Simulation summary

PBEsol+D3(BJ) gives ordered Hg0.25Zn0.75S0.75Se0.25 (P3m1) (remark: doubtful: it includes the strain energy of another functional's geometry) an E_f of -0.6 eV/atom.
BEEF-vdW gives Sn4Pd (Ccce) an E_f of -0.2 eV/atom. Experimentally, Sn4Pd (Ccce) has a formation enthalpy of -135 kJ/mol.
vdW-DF-C09 predicts that Cs2Po5 (C2/m) (remark: doubtful: it includes the strain energy of another functional's geometry) has an E_f of -0.6 eV/atom.
DFT (r2SCAN) predicts that Ga4CuRh3 (I4/mmm) has an E_f of -0.5 eV/atom.